First-principles data

Task: estimate the DFT (PBEsol) result for titanium monoboride (Pnma, #62) (-1.6% isotropic strain within the (001) plane).
Answer: atomic volume 10.1 A^3/atom
In experiments on unstrained TiB (Pnma), the volume is 10.67 Å³/atom (diffraction).

Q: What does PET-MAD-S 1.6 (machine-learned potential) give for NbTi₃Hf₂N₆ (C2/m, #12)?
A: The atomic volume is 10.5 A^3/atom.

Q: What does SevenNet-0 (machine-learned potential) give for AlGa₂InSb₄ (Cm, #8)?
A: The atomic volume is 31.7 A^3/atom.

Task: estimate the rev-vdW-DF2 result for Sn₂Sb₂Te₅ (R3m, #160).
Answer: atomic volume 33.3 A^3/atom

Task: estimate the DFT (r2SCAN) result for Zr4Al3 (P6/mmm) (-2.4% biaxial strain in the (0001) plane).
Answer: atomic volume 19.1 A^3/atom

Task: estimate the DFT (PBE) result for GaAlAsBi (Pmm2, #25) ([001] axis strained uniaxially by -1%).
Answer: atomic volume 28.1 A^3/atom

Q: What does DFT (PBEsol) give for NbTaK₂O₆ (P4/mmm, #123)?
A: The atomic volume is 12.7 A^3/atom.

Q: What does DFT (r2SCAN) give for C14 Os₂Zr?
A: The atomic volume is 16.7 A^3/atom.
As measured, it has a volume of 16.57 Å³/atom (diffraction).

Q: What does DFT (LDA) give for Cd₆S₂SeTe₃ (Cm, #8) (+2% isotropic strain within the (001) plane)?
A: The atomic volume is 29.3 A^3/atom.

Q: What does DFT (LDA) give for SnTiSr₂O₆ (P4/mmm, #123) (at p = 4 GPa)?
A: The atomic volume is 12.0 A^3/atom.

Q: What does PET-OMAD-S+D3(BJ) (machine-learned potential) give for Mo₂SSe₃ (P3m1, #156) ([0001] axis strained uniaxially by +1.2%)?
A: The atomic volume is 18.2 A^3/atom.

Task: estimate the optB88-vdW result for O3-sodium titanium disulfide (R3̄m, #166).
Answer: atomic volume 18.3 A^3/atom
Experiment gives it a volume of 17.87 Å³/atom (diffraction).

Task: estimate the DFT (PBEsol) result for Cu₂Ni₂Co (R3̄m, #166).
Answer: atomic volume 10.7 A^3/atom

Task: estimate the DFT (r2SCAN) result for Zr₂PbBaO₆ (P4/mmm, #123).
Answer: atomic volume 14.6 A^3/atom

Q: What does SevenNet-l3i5 (machine-learned potential) give for AlLa₂ScO₆ (R3, #146)?
A: The atomic volume is 13.6 A^3/atom.

Task: estimate the PET-MAD-S 1.6 (machine-learned potential) result for Si₂CN (R3̄m, #166).
Answer: atomic volume 8.7 A^3/atom

Task: estimate the DFT (PBEsol) result for PbSiGe₂ (R3m, #160) ([0001] axis strained uniaxially by +1.6%).
Answer: atomic volume 26.5 A^3/atom

Task: estimate the DFT (r2SCAN) result for alpha-Sn (Fd-3m).
Answer: atomic volume 35.2 A^3/atom
As measured, it has a volume of 34.19 Å³/atom (diffraction).

Q: What does MACE-MPA-0 (machine-learned potential) give for InYSc₄N₆ (Pm, #6)?
A: The atomic volume is 12.3 A^3/atom.

Task: estimate the DFT (PBE) result for hexagonal lithium phosphide (P6₃/mmc, #194) (+0.5% isotropic strain within the (112̄0) plane).
Answer: atomic volume 14.9 A^3/atom
Experiment gives unstrained Li3P (P63/mmc) a volume of 14.63 Å³/atom (167 K, diffraction).

Q: What does DFT (PBEsol) give for chalcopyrite AgGaS2 (I-42d)?
A: The atomic volume is 20.9 A^3/atom.
As measured, AgGaS2 (I-42d) has a volume of 21.30 Å³/atom (diffraction).

Q: What does DFT (r2SCAN) give for HfSi3C4 (P3m1)?
A: The atomic volume is 11.6 A^3/atom.

Q: What does DFT (PBE) give for Zr₂Hf₄C₃N₃ (Cm, #8) (+2.4% isotropic strain within the (010) plane)?
A: The atomic volume is 12.8 A^3/atom.

Q: What does DFT (PBEsol) give for SnZrSr₂O₆ (Fm3̄m, #225)?
A: The atomic volume is 13.7 A^3/atom.

Q: What does DFT (LDA) give for In₄PAs₃ (Cmmm, #65)?
A: The atomic volume is 21.6 A^3/atom.

Q: What does rigid-ion Morse (force field) give for Ti₄Ca₂SrBaO₁₂ (I4/mmm, #139) (+1% isotropic strain within the (001) plane)?
A: The atomic volume is 12.1 A^3/atom.

Q: What does DFT (PBE) give for InAlN2 (P3m1)?
A: The atomic volume is 13.3 A^3/atom.

Task: estimate the PET-OMat-S+D3(BJ) (machine-learned potential) result for In3Sb3SeTe8 (Cm) (+1.6% biaxial strain in the (001) plane).
Answer: atomic volume 30.2 A^3/atom

Task: estimate the DFT (r2SCAN) result for B2 AlIr (at p = 8 GPa).
Answer: atomic volume 13.0 A^3/atom

Q: What does DFT (PBEsol) give for SnZnAu₂Te₄ (I4̄2m, #121)?
A: The atomic volume is 30.9 A^3/atom.

Q: What does rev-vdW-DF2 give for Sn₂WNbSe₈ (P3m1, #156) (at p = 6 GPa)?
A: The atomic volume is 20.9 A^3/atom.

Q: What does MACE-MPA-0 (machine-learned potential) give for yttrium monotelluride (P6̄m2, #187)?
A: The atomic volume is 29.3 A^3/atom.
When YTe (Fm-3m) is measured, the volume is 28.30 Å³/atom (diffraction).